Computed values

According to PET-MAD-S 1.6 (machine-learned potential), La₃Ba [No. 123] has a formation enthalpy of 0.1 eV per atom.
At the evGW@r2SCAN level, monoclinic Mo₂ZrO₈ [No. 15] shows a computed bandgap energy of 5.2 eV.
At the HISS level, AuSbF6 [R-3] shows a frequency of the lowest Γ-point optical mode (negative values denote imaginary frequencies) of 31.91 cm⁻¹.
According to PBEsol, Co₆ZrHfSc₄ [No. 139] has a ΔE_mix vs. P4/mmm Sc₂ZrCo₃ and P4/mmm Sc₂HfCo₃ of 0.291 meV atom⁻¹, a Poisson's ratio (Voigt–Reuss–Hill average) of 0.299, an aggregate compressional wave velocity VP of 5.404 km/s, an aggregate shear-wave velocity VS of 2.896 km/s and a Debye characteristic temperature from elastic data of 391.1 K.
At the PBEsol+DMFT level, ZnCoSr₂O₂Se₂ [No. 156] (-0.5% uniaxial strain along [11-20]) (remark: not the ground state) shows a max. long-lived d moment (PM state) of 2.838 Bohr magnetons and a maximum equal-time d-shell moment of 2.871 Bohr magnetons.
At the r2SCAN level, Zn₃Ta [No. 123] (remark: doubtful) shows an avg. Fermi velocity vF of 6.743 10⁵ m/s.
According to r2SCAN, AlCo₂Si₂ [No. 164] (-0.75% biaxial strain in the (10-10) plane) (remark: without LO-TO splitting) has a highest Γ-point phonon frequency of 456 cm⁻¹.
At the PBEsol level, MgCN₂ [No. 194] (+6.75% shear strain between [1-100] and [0001]) shows a frequency of the lowest Γ-point optical mode (negative values denote imaginary frequencies) of 46.97 cm⁻¹, an average high-frequency dielectric constant of 3.447 and a n∞ (orientational average) of 1.857.
At the HSE06 level, ZnAgGaPt [No. 99] shows a computed bandgap energy of 0.0 eV.
According to HSE06+D3(BJ), SnVS₃Se [No. 6] has a formation enthalpy of -0.7 eV per atom.
According to r2SCAN, rock-salt CaO [No. 225] (-1.6% biaxial strain in the (111) plane) (remark: without LO-TO splitting) has a highest Γ-point phonon frequency of 302 cm⁻¹. Experimentally, unstrained CaO (Fm-3m) has a highest zone-centre phonon of 295 cm⁻¹ (infrared dielectric response).
At the r2SCAN level, PdP₂ [No. 15] (-2.4% uniaxial strain along [001]) shows a strain energy of 9.706 meV atom⁻¹ and a uniaxial stress (tension positive) of -7.631 GPa.
According to PBEsol+DMFT, CoK₂F₂Br₂ [No. 12] has a max. long-lived d moment (PM state) of 2.951 Bohr magnetons and a maximum equal-time d-shell moment of 2.964 Bohr magnetons.
At the BEEF-vdW level, Cu2IrZn [P4/mmm] shows a DOS near EF (about ±0.2 eV) of 0.515 states/eV per atom and an avg. Fermi velocity vF of 4.841 10⁵ m/s.
According to DD-r2SCANH, AgNCS [No. 11] has a computed bandgap energy of 4.1 eV. As measured, AgNCS (C2/c) has a band gap of 3.4 eV (powder, nanostructure, diffuse reflectance).
At the LDA level, Sn₂Ni [No. 225] shows an aggregate compressional wave velocity VP of 4.227 km/s, an aggregate shear-wave velocity VS of 2.072 km/s and a Debye characteristic temperature from elastic data of 258.6 K.
At the r2SCAN level, AlGa₂In₂N₅ [No. 119] shows a frequency of the lowest Γ-point optical mode (negative values denote imaginary frequencies) of 91.21 cm⁻¹, an average lattice thermal conductivity at room temperature of 79.39 W/(m K), a κL perpendicular to c at room temperature of 95.93 W/(m K) and a mean κ_lat of the monoisotopic crystal at room temperature of 83.40 W/(m K).
According to r2SCAN, BaAlZn2Ga2 [P-3m1] (on the lattice of BaMgZn2Ga2) has an average nearest-neighbor distance of 2.759 angstrom and an average of the 12 shortest interatomic distances from the Al site of 2.928 angstrom.
According to WC, HfPdAgSi2 [I-4m2] has a DOS near EF (about ±0.2 eV) of 0.299 states/eV per atom.
According to PBEsol, MnFr₂I₂Cl₄ [No. 139] has a magnetic moment per atom of 0.3 Bohr magnetons per atom.
According to PBEsol, AuV [No. 129] has a DOS near EF (about ±0.2 eV) of 1.169 states/eV per atom, an avg. Fermi velocity vF of 2.396 10⁵ m/s, a DOS spin polarization near EF of 10.73 %, a G_Hill of 44.40 GPa, a Young's modulus E in the Hill approximation of 123.7 GPa and an elastic modulus C11 of 218.0 GPa.
At the PET-OMat-S (machine-learned potential) level, Ag₄TiSc [No. 123] shows a V/N of 18 Å3/atom.
According to r2SCAN, SrRhGa [P4/nmm] (+0.75% biaxial strain in the (001) plane) has a (001) out-of-plane strain of -0.844 %.
At the GW (G0W0 from r2SCAN) level, PdTeO₃ [No. 11] shows a computed minimum direct band gap of 2.116 eV.